{"compound": "zinc-blende ZnSe", "method": "PBEsol+D3", "remark": "without LO-TO splitting", "highest optical phonon frequency at Γ [1/cm]": 221, "measured": "highest zone-centre phonon = 207 cm⁻¹ (zincblende, Raman scattering)"}
{"compound": "CaSnO3", "space_group": "R-3", "system": "+1% uniaxial strain along [0001], other dimensions held", "method": "GGA-PBEsol", "remark": "without LO-TO splitting", "highest optical phonon frequency at Γ [1/cm]": 594}
{"compound": "PtNiGa2", "space_group": "P4/mmm", "method": "PET-OMat-S (machine-learned potential)", "remark": "without LO-TO splitting", "highest optical phonon frequency at Γ [1/cm]": 212}
{"compound": "Cu₂InAlO₄", "space_group": "P-3m1", "method": "MACE-MPA-0 (machine-learned potential)", "remark": "without LO-TO splitting", "highest optical phonon frequency at Γ [1/cm]": 711}